ordered Ga0.5Al0.5As (space group #156), -1.6% biaxial strain in the (0001) plane | HSEsol | calculated lowest direct bandgap 1.646 eV
Mg4SSeTe2 (space group P3m1) | DFT-HSE06 | calculated lowest direct bandgap 2.607 eV
SnZrO4 (space group #65), -1% biaxial strain in the (010) plane | GW (G0W0 from LDA) | calculated lowest direct bandgap 4.104 eV
KNa2S3 (space group #38) | DFT (LDA) | calculated lowest direct bandgap 1.452 eV
AlN (space group #216) | DFT-PBE | calculated lowest direct bandgap 3.994 eV; vs measured: AlN (F-43m): smallest direct gap = 5.93 eV (film, spectroscopic ellipsometry)
Zr2HfSiO8 (space group #82), at 15 GPa | DFT-PBE | calculated lowest direct bandgap 4.379 eV
Al2GaPAs2 (space group #119), +1% biaxial strain in the (001) plane | PBE0@PBE | calculated lowest direct bandgap 2.532 eV
WO2Br2 (space group #51), -0.5% uniaxial strain along [100] | rev-vdW-DF2 | calculated lowest direct bandgap 0.785 eV
o-HfO2 (space group #29) | PBEsol0 | calculated lowest direct bandgap 6.982 eV; vs measured: HfO2 (monoclinic, P21/c): smallest direct gap = 5.61 eV (powder, 300 K, diffuse reflectance)
wurtzite GaN (space group #186) | GW (G0W0 from PBE) | calculated lowest direct bandgap 2.742 eV; vs measured: band gap = 3.42 eV (wurtzite)
ordered MoSe1.5Te0.5 (space group #156), +1.5% uniaxial strain along [0001] | HSE06@PBE | calculated lowest direct bandgap 1.712 eV; vs measured: MoSe1.5Te0.5 (alloy, P63/mmc): optical gap = 1.42 eV (1 layer, photoluminescence peak)
CuAu-ordered GaAlN2 (space group P-4m2) | GW (G0W0 from PBEsol) | calculated lowest direct bandgap 4.101 eV
SnPtS2Se2 (space group P2/m) | DFT-HSE06 | calculated lowest direct bandgap 1.165 eV
Ti2SrBaO6 (space group #123) | DFT-HSE06 | calculated lowest direct bandgap 3.298 eV; vs measured: Ti2SrBaO6 (alloy, Pm-3m): smallest direct gap = 3.96 eV (film, optical transmittance)
ordered W0.5Mo0.5O3 (space group #123) | HSE06@PBE | calculated lowest direct bandgap 1.793 eV
TiO2 (space group P42/nmc) | GW (G0W0 from PBE) | calculated lowest direct bandgap 3.938 eV; vs measured: TiO2 (anatase, I41/amd): smallest direct gap = 3.5 eV
rock-salt NaBr (space group #225) | DFT-PBE | calculated lowest direct bandgap 4.056 eV; vs measured: band gap = 7.5 eV (NaCl structure)
Sc2SeTe2, 2D sheet | DFT-PBE | calculated lowest direct bandgap 1.129 eV
cubic BaZrO3 (space group Pm-3m) | GW (G0W0 from PBE) | calculated lowest direct bandgap 4.849 eV; vs measured: smallest direct gap = 4.89 eV (cubic perovskite, UV-visible transmittance)
sellaite (MgF2) | PBE+U | calculated lowest direct bandgap 6.876 eV; vs measured: band gap = 12.4 eV (reflectance)
ordered Hf0.25Zr0.75O2 (space group #123) | DFT-PBE | calculated lowest direct bandgap 3.421 eV
AlGa2InO6 (space group #8), +0.8% biaxial strain in the (001) plane | PBE+D4 | calculated lowest direct bandgap 1.605 eV
Mo3WSSe7, 2D sheet, -1% biaxial strain in its plane | PBE+SOC | calculated lowest direct bandgap 1.368 eV
Hf2SrBaO6 (space group #123) | HSE06@PBE | calculated lowest direct bandgap 5.450 eV
CsCNS (space group #62), +1% biaxial strain in the (001) plane, other dimensions held | DFT-PBEsol | calculated lowest direct bandgap 4.200 eV
ordered Hf0.75Zr0.25O2 (space group #1), +1.5% biaxial strain in the (001) plane, other dimensions held | HSE06@PBE | calculated lowest direct bandgap 6.280 eV
ordered Zr0.5Ti0.5O2 (space group #115) | GW (G0W0 from PBEsol) | calculated lowest direct bandgap 4.085 eV; vs measured: Zr0.5Ti0.5O2 (alloy, Pbcn): band gap = 3.65 eV (diffuse reflectance at room temperature)
BiSbSe2Te, 2D sheet | DFT-PBEsol | calculated lowest direct bandgap 1.189 eV
RbBe2BO3F2 (space group R32) | GW (G0W0 from PBE) | calculated lowest direct bandgap 8.841 eV; vs measured: optical gap = 8.18 eV (UV absorption edge)
ordered Mg0.5Zn0.5O (space group #166) | GW (G0W0 from PBE) | calculated lowest direct bandgap 4.582 eV; vs measured: Mg0.5Zn0.5O (alloy, P63mc): band gap = 4.5 eV (film)
ordered In0.5Al0.5N (space group #8), +3.6% uniaxial strain along [010], other dimensions held | HSE06@PBE | calculated lowest direct bandgap 2.085 eV; vs measured: In0.5Al0.5N (alloy, wurtzite, P63mc): optical gap = 2.56 eV (film, sputtered on sapphire, degenerate n-type 10^20-10^21 cm-3, Burstein-Moss shifted)
h-BN, +3% biaxial strain in the (0001) plane, other dimensions held | HSE06@PBE | calculated lowest direct bandgap 4.567 eV; vs measured: BN (hexagonal (h-BN), P63/mmc): smallest direct gap = 6.4 eV (film, 300 K, photocurrent spectroscopy)